Compound	Space group	System	Functional	Result	experiment
tetragonal ordered Hf0.5Zr0.5TaO4	No. 115	-	r2SCAN	calculated band gap 0.00 eV	-
α-Fe2O3	R-3c	-	r2SCAN	volume 10.1 Å³ per atom	volume 10.04 Å³/atom (diffraction)
LiSr3NbO6	R-3c	-	PBE0@PBE	calculated band gap 5.96 eV	-
orthorhombic ordered Sn0.5Ge0.5	No. 25	under uniaxial strain of -3% in the [010] direction	SevenNet-l3i5 (machine-learned potential)	volume 28.9 Å³ per atom	-